Calculated properties

Compound; Space group; System; Method; Remark; Result; measured
YScAl2O6; Pmn21; -; DFT (LDA); doubtful: it includes the strain energy of another functional's geometry; E_mix (ref. ScAlO3 and YAlO3, both Pnma) 14.43 meV atom⁻¹; -
BeHgZn3Te5; Imm2; (100) surface, 4.3 Å film; DFT-HSE06; -; ionisation energy 5.5 eV; -
Ca6YSe8; Fm-3m; neutral hydrogen interstitial, calculated in a cell of 30 atoms; rev-vdW-DF2; -; electronic density of states near the Fermi level (within about 0.4 eV) 0.281 states/eV per atom; -
La2PtPd2; Immm; (001) surface, 8.0 Å film; r²SCAN+rVV10; -; surface energy per unit area 1.6 J/m²; -
Co4Ag5Cu3; P3m1; substitutional iron on the copper site (site 3 of 3), dopant: Fe, 11.1%; DFT-PBEsol; -; "electronic density of states near the Fermi level (within about 0.4 eV) 0.697 states/eV per atom; spin polarization near EF -54.31 %; total magnetization of the cell 23.37 μ_B; maximum local spin moment 2.809 μ_B"; -
germanium diiodide (GeI2); R-3m; substitutional tellurium on the iodine site (site 2 of 3), dopant: Te, 16.7%; DFT-HSE06; doubtful: the moment doesn't fit the electron count, so bands are partly filled on this k-mesh; "calculated largest eigenvalue gap in the neighborhood of the Fermi level 1.211 eV; calculated HOMO-LUMO energy gap ΔEHL 0.000 eV; total magnetization of the cell 0.625 μ_B; maximum local spin moment 0.218 μ_B"; undoped GeI2 (P-3m1): band gap = 2.59 eV (optical measurement)
CsRbKCdF5; Imm2; -; SevenNet-l3i5 (machine-learned potential); -; volume per atom 21 Å3/atom; -
Ta3Cu2; I4/mmm; -; r²SCAN+D3(BJ)+SOC; -; electronic density of states near the Fermi level (within about 0.4 eV) 0.544 states/eV per atom; -
Cd8S5SeTe2; Pmm2; neutral vacancy on the cadmium sublattice (site 1 of 6), 32-atom supercell, referenced to the pure elements; MACE-MPA-0 (machine-learned potential); -; formation energy 1.8 eV; -
L12 MnNi3; Pm-3m; Lu substituting for Mn, 1 in 8; DFT-r2SCAN; -; "electronic density of states near the Fermi level (within about 0.4 eV) 0.618 states/eV per atom; spin polarization near EF -31.21 %; total magnetization of the cell 39.02 μ_B; maximum local spin moment 3.630 μ_B"; -
MoWCoNi2Si4; Cm; -; LAK; -; electronic density of states near the Fermi level (within about 0.4 eV) 0.435 states/eV per atom; -
Cu4In4Se5S3; Imm2; -; DFT-PBEsol; -; E_mix (ref. CuInS2 and CuInSe2, both P-4m2) 5.767 meV atom⁻¹; -
Fe2Co2PtNi; P-3m1; (10-10)-oriented surface, 14.0 Å slab; DFT (LDA); -; total magnetic moment per atom 1.7 μB/atom; -
BaSi7P10; P1; Se substituting for P (site 3 of 10), 1 in 20; DFT-PBEsol; -; "calculated largest eigenvalue gap in the neighborhood of the Fermi level 0.424 eV; calculated HOMO-LUMO energy gap ΔEHL 0.000 eV"; -
InGa3Al2P6; C2; -; DFT-r2SCAN; -; volume per atom 21 Å3/atom; -
Sc4CSn2; I4/mmm; Si substituting for C, 1 in 5; DFT (LDA); doubtful: it includes the strain energy of another functional's geometry; substitutional energy 2.5 eV; -